Simulation summary

Compound	Symmetry	Method	Remark	Result	experiment
YSbO3	R-3	HSE06 hybrid DFT	-	computed lowest direct bandgap 4.74 eV	-
Li6RbSbO6	No. 166	HSE06 hybrid DFT	-	computed lowest direct bandgap 5.21 eV	-
BiAl5Ga4Sb6As2	No. 1	r2SCANh	-	computed lowest direct bandgap 1.59 eV; density ρ 5.01 g/cc	-
Sc2Si4O11	No. 2	HSE06 hybrid DFT	-	computed lowest direct bandgap 6.71 eV	-
chalcopyrite copper indium sulfide	-	HSE06 hybrid DFT	-	computed lowest direct bandgap 1.29 eV; density ρ 4.68 g/cc; formation energy with respect to competing phases -80 meV per atom	band gap 1.53 eV (chalcopyrite, single crystal, 300 K, spectroscopic ellipsometry), density 4.74 g/cm³ (roquesite, chalcopyrite type, from X-ray cell)
W2V2BiErO12	No. 4	r2SCAN+U	4f levels left out	computed lowest direct bandgap 1.25 eV	-
GaInTeO6	No. 149	HSE06 hybrid DFT	-	computed lowest direct bandgap 3.61 eV; density ρ 6.61 g/cc; formation energy with respect to competing phases 15 meV per atom	-
Tl2SiF6	P63mc	HSE06 hybrid DFT	-	computed lowest direct bandgap 6.01 eV; computed energy gap including spin-orbit interaction 5.74 eV	-
TaTiBaTlO6	No. 160	r2SCANh	-	computed lowest direct bandgap 2.28 eV; computed energy gap including spin-orbit interaction 2.11 eV; density ρ 8.38 g/cc; formation energy with respect to competing phases 67 meV per atom	-
CuBO2	No. 122	HSE06 hybrid DFT	-	computed lowest direct bandgap 3.09 eV; density ρ 5.50 g/cc; formation energy with respect to competing phases 218 meV per atom	-
ZnCsP	No. 63	HSE06 hybrid DFT	-	computed lowest direct bandgap 1.59 eV; computed energy gap including spin-orbit interaction 1.59 eV; density ρ 2.81 g/cc; formation energy with respect to competing phases 51 meV per atom	-
WSeS (tungsten sulfoselenide)	No. 174	HSE06 hybrid DFT	-	computed lowest direct bandgap 1.24 eV	WSeS (alloy, P63/mmc): optical gap 1.77 eV (1 layer, micro-photoluminescence peak)
AgSbO3 (silver antimonate)	No. 201	HSE06 hybrid DFT	-	computed lowest direct bandgap 1.98 eV	AgSbO3 (Fd-3m): band gap 2.3 eV (powder, spectroscopic ellipsometry)
TiLaSrN3	No. 129	HSE06 hybrid DFT	-	computed lowest direct bandgap 1.49 eV	-
ThCrLu2O8	No. 111	HSE06 hybrid DFT	-	computed lowest direct bandgap 3.59 eV	-
V2PbBaO7	No. 14	HSE06 hybrid DFT	-	computed lowest direct bandgap 4.39 eV	-
Sn3As3P	No. 199	HSE06 hybrid DFT	-	computed lowest direct bandgap 1.30 eV	-
ZnMoN2	P63/mmc	r2SCANh	-	computed lowest direct bandgap 2.26 eV; computed energy gap including spin-orbit interaction 1.29 eV; density ρ 8.03 g/cc; formation energy with respect to competing phases 17 meV per atom	-
Al2TlRbO4	No. 61	HSE06 hybrid DFT	-	computed lowest direct bandgap 3.98 eV	-
CaCo2SiO6	C2/m	r2SCAN+rVV10	-	computed lowest direct bandgap 2.31 eV	-
ZnBe2S3	Fdd2	HSE06 hybrid DFT	-	computed lowest direct bandgap 4.08 eV	-
Ga2MgSiP4	No. 121	HSE06 hybrid DFT	-	computed lowest direct bandgap 2.20 eV; computed energy gap including spin-orbit interaction 2.19 eV	-
Tm5H4F11	No. 164	HSE06 hybrid DFT	4f levels left out	computed lowest direct bandgap 5.69 eV; computed energy gap including spin-orbit interaction 5.58 eV	-
Pt3MnO8	No. 26	HSE06 hybrid DFT	-	computed lowest direct bandgap 2.28 eV; computed energy gap including spin-orbit interaction 2.18 eV; density ρ 9.69 g/cc; formation energy with respect to competing phases 37 meV per atom	-
PtRb2	No. 225	r2SCAN meta-GGA	-	computed lowest direct bandgap 1.80 eV	-
Na2SeS4	No. 62	HSE06 hybrid DFT	-	computed lowest direct bandgap 2.38 eV	-
Ga2MgGeN4	No. 82	HSE06 hybrid DFT	-	computed lowest direct bandgap 3.29 eV; computed energy gap including spin-orbit interaction 3.29 eV	-
BeZnP4	P41	r2SCANh	-	computed lowest direct bandgap 2.14 eV; density ρ 3.05 g/cc; formation energy with respect to competing phases 30 meV per atom	-
HfGeCl6	No. 148	HSE06 hybrid DFT	-	computed lowest direct bandgap 3.68 eV; computed energy gap including spin-orbit interaction 3.52 eV	-
Ca3SnI2	P3112	r2SCAN+rVV10	-	computed lowest direct bandgap 0.74 eV	-
Sn2Mg6Sr3Si3	No. 176	HSE06 hybrid DFT	-	computed lowest direct bandgap 0.57 eV	-
LiVO3	R-3	HSE06 hybrid DFT	-	computed lowest direct bandgap 4.10 eV	LiVO3 (C2/c): band gap 3.1 eV (powder, 295 K, diffuse reflectance)